[r²SCAN] ordered In0.5Al0.5Se [I4/mcm, #140]: Λ_50 at room temperature (phonon BTE, r2SCAN) = 6.6 nm, fractional four-phonon contribution to the inverse lifetime of heat-carrying phonons at room temperature from Boltzmann transport theory at the r2SCAN level = 25.8 %
[Boltzmann equation in PET-OMat, on a structure that the potential relaxed and DFT didn't] MgPdTe [F-43m, #216], temperature: 300 (remark: without scattering by electrons; metallic, and in good metals electrons carry most of the heat; the lattice part leaves out scattering by electrons, so may be too high): bb component of the lattice thermal conductivity tensor at room temperature (BTE with MLIP force constants) = 2.80 W/(m K), MLIP-based BTE lattice thermal conductivity along c at room temperature = 2.80 W/(m K)
[r²SCAN] Hf2Mo2C3 [C2/m, #12], (31-1) surface: vacuum work function = 3.77 eV
[r²SCAN+rVV10] CaIn [I4/mmm, #139], (312) surface: E_surf = 0.88 J/m^2
[the Boltzmann equation for a metal (r²SCAN, scaled by Ziman's formula, with PBEsol's spin-orbit correction)] CaTa2Ru3 [P4/mmm, #123]: r2SCAN Ziman electron-phonon resistivity at 77 K, SOC-corrected where applicable = 4.16 uOhm cm
[r²SCAN] H-type lanthanum disilicate [P-1, #2], (100) surface: E_surf = 0.76 J/m^2
[HSE06+D3] TlAgSe [Pnma, #62]: calculated band gap = 0.97 eV
[r²SCAN+rVV10] chalcopyrite silver aluminium telluride: bulk modulus B = 50 GPa
[r²SCAN] Bi12RuO20 [I23, #197], (110) surface: E_surf = 0.49 J/m^2
[r²SCANh] Tl2Te3O7 [P-1]: ion-clamped dielectric constant = 4.45, lowest optical phonon frequency at Γ = 24 cm⁻¹, maximum phonon frequency ω_max at Γ (with NAC) = 796 cm⁻¹
[r²SCAN+U] Ni2Si(P2O7)2 [C2/c, #15]: bulk modulus B = 79 GPa
[HSE06 with independent particles] Ruddlesden–Popper Sr3Ti2O7 [I4/mmm, #139]: HSE06 Abbe number = 23.7, independent-particle optical dielectric constant from the HSE06 band structure = 4.25, α_HSE06(193 nm) = 69.71 per μm [experimental value: electronic permittivity = 4.7 (powder, infrared reflectivity fit)]
[r²SCAN] Sr2Ge [Fm-3m]: heat of formation = -0.64 eV atom⁻¹
[r²SCAN] Ca6MoO8 [Fm-3m]: bulk modulus B = 112 GPa
[r²SCAN with the gap of HSE06, with independent particles] spinel manganese thiochromite [Fd-3m, #227], gap: HSE06: thickness for OD 3 at 193 nm = 58 nm, index of refraction of the film at 193 nm = 1.99, imaginary refractive index k of the film at 193 nm = 1.83
[at 0 K, r²SCAN] Zn2SiO5 [Imm2, #44]: largest linear electro-optic coefficient at constant strain = 0.61 pm/V, highest ratio of constant-strain n³r to relative permittivity along the field = 0.56 pm/V, n³r^S in the optimum orientation = 3.02 pm/V
[r²SCAN+rVV10] Y3Pd2Au3 [P-62m]: mean atomic volume = 20.9 Å³ per atom
[PBEsol, with HSE06's band energies] Ag2GeS3 [Cmc2_1, #36]: μ_p along the axis of maximum hole mobility, from full matrix elements = 35 cm2/V·s, p-type Seebeck coefficient magnitude predicted by that model for 10¹⁸ carriers/cm³ = 530 μV/K, valence-band DOS mass m*_DOS based on HSE06 band energies = 1.76 mₑ, n-type weighted mobility μ_n(m_d*/m_0)^(3/2) = 40 cm2/V·s, product of the hole mobility and the 3/2 power of the relative DOS effective mass = 57 cm2/V·s, ambipolar charge-carrier mobility (μ_amb) = 45 cm2/V·s
[r²SCAN] RbRuF6 (rubidium hexafluororuthenate(V)) [R-3m, #166]: net spin moment = 0.00 Bohr magnetons per atom
[PBEsol] Sm3NiSi2 [Pnma, #62], (102) surface, ISPIN = 1: E_surf = 1.21 J/m^2
[HSE06 with spin-orbit coupling where it matters, averaged at 300 K, over all directions] BiGa2S4 [P4/nnc, #126]: average hole effective mass (HSE06) = 2.42 mₑ
[r²SCAN+U, harmonic] La2CoGaO6 [R-3, #148]: lowest ω_opt(Γ) (r2SCAN+U, < 0 if imaginary) = 55 cm⁻¹, highest zone-centre mode frequency from r²SCAN+U, neglecting LO–TO splitting = 732 cm⁻¹, r2SCAN+U frequency of the lowest cell-doubling zone-boundary phonon (imaginary modes listed as negative) = 71 cm⁻¹, largest imaginary phonon frequency (r2SCAN+U, reported as negative, 0 if none) = 0 cm⁻¹, phonon ω_max (r2SCAN+U) = 732 cm⁻¹, average phonon frequency (r2SCAN+U) = 330 cm⁻¹
[HSE06] Sc2GeTe4 [C2/m, #12]: calculated band gap = 0.80 eV
[r²SCAN+rVV10] Er5Al [P-62m, #189]: bulk modulus B = 48 GPa